First-principles data

- trigonal TaReS₃Se (P3m1, #156): PBE+D3(BJ) net spin moment 0.04 μ_B/atom
- monoclinic CoNiGeSi (P2₁, #4): PBEsol cell volume per atom 11.5 Å³/atom
- hexagonal Cs₂HfPCl (P6̄m2, #187): HSE06 (remark: doubtful: the gap is so narrow that the bands may be crossed or inverted) calculated E_g^dir 0.116 eV
- beta-silicon nitride: r2SCAN hole effective mass (harmonic mean over directions) 1.015 mₑ
- cotunnite (lead chloride), +1.6% axial strain in the [100] direction: PBEsol softest optical mode frequency at q = 0 (negative if unstable) 22.12 cm^-1, direction-averaged optical dielectric constant 5.157, static refractive index n(0) averaged over directions 2.271 [measured: unstrained PbCl2 (Pnma): electronic permittivity 4.5 (square of refractive index); unstrained PbCl2 (cotunnite, Pnma): refractive index 2.2172 (at 589 nm, anisotropic crystal)]
- monoclinic KBiHf₂O₆ (C2/m, #12): r²SCAN+D3(BJ) calculated E_g^dir 3.679 eV
- 15R-zinc sulfide, under 3 GPa pressure: PET-MAD-S 1.6 (machine-learned potential) cell volume per atom 18.9 Å³/atom [measured: ZnS (15-layer polytype, R3m) at ambient pressure: volume 19.85 Å³/atom (diffraction)]
- tetragonal PtSe (P4₂/mmc, #131): PET-OMat-S (machine-learned potential) elastic stiffness coefficient c44 24.60 GPa, ν_VRH 0.382, longitudinal wave velocity of the polycrystalline aggregate 3.683 km/s, polycrystalline transverse sound velocity 1.607 km/s, Debye temperature Θ_D from the average sound velocity 192.2 K
- Zn2CrGaO5 (P63/mmc): r2SCAN calculated lowest unoccupied minus highest occupied band energy on the Brillouin-zone sampling grid (can exceed the band gap, 0 if smaller than 0.1 eV) 1.81 eV
- monoclinic Sn₄SSe₃ (Pm, #6): HSEsol calculated E_gap 1.05 eV [measured: Sn4SSe3 (alloy, Pnma): band gap 0.94 eV (300 K)]
- tetragonal CdSn₃Cu₂O₆ (P4mm, #99): LDA average DOS within approximately ±0.4 eV of the Fermi level 0.249 states/eV per atom, spin polarisation in the vicinity of the Fermi level -4.29 %
- KScTi2O6 (P4/mmm): MACE-MPA-0 (machine-learned potential) elastic stiffness coefficient c11 288.0 GPa, elastic stiffness coefficient c12 127.8 GPa, elastic stiffness coefficient c13 101.1 GPa, elastic stiffness coefficient c33 401.3 GPa, elastic stiffness coefficient c44 -0.02 GPa
- monoclinic SbTaS₄ (Cm, #8), under 3 GPa pressure: LDA average DOS within approximately ±0.2 eV of the Fermi level 0.295 states/eV per atom
- hexagonal PtNiSi (P6₃/mmc, #194), under 7.5 GPa pressure: WC density of states at the Fermi level 0.507 states/eV per atom
- orthorhombic Sn₂GeSi (Pmm2, #25), +1% [001] uniaxial strain, lateral dimensions fixed: PBE strain energy 0.663 meV/atom, uniaxial stress σ (positive in tension) 0.789 GPa
- SbGaAlN3 (Cc): vdW-DF2 ΔE_f -0.52 eV per atom